PBE run on ordered Si2.25Ge0.75N4 (P1), -1% biaxial strain parallel to (100) finished: theoretical energy gap = 3.94 eV
PBEsol run on Co3NiSiPb (P3m1), under uniaxial strain of -0.5% in the [0001] direction finished: theoretical energy gap = 0.00 eV
LDA+SOC run on 4H-silicon carbide finished: theoretical energy gap = 2.17 eV [measured: band gap = 3.26 eV (4H polytype)]
r2SCAN run on Cd4CBr4 (I4/mmm) finished: theoretical energy gap = 0.25 eV
PBEsol run on LaYAu2Bi4 (P4mm), under uniaxial strain of -2% in the [100] direction finished: theoretical energy gap = 0.00 eV
PW91 run on Ba4HfO6 (R-3c), -0.5% biaxial strain in the (0001) plane finished: theoretical energy gap = 3.08 eV
PBEsol+D3 run on RbLaSn2O6 (P4/mmm), +1.5% (100) biaxial strain, out-of-plane dimension fixed finished: theoretical energy gap = 1.00 eV
vdW-DF-cx run on PdTe2 (palladium ditelluride) (Pa-3) finished: theoretical energy gap = 0.00 eV [measured: PdTe2 (P-3m1): band gap = 0 eV (a metal, no gap)]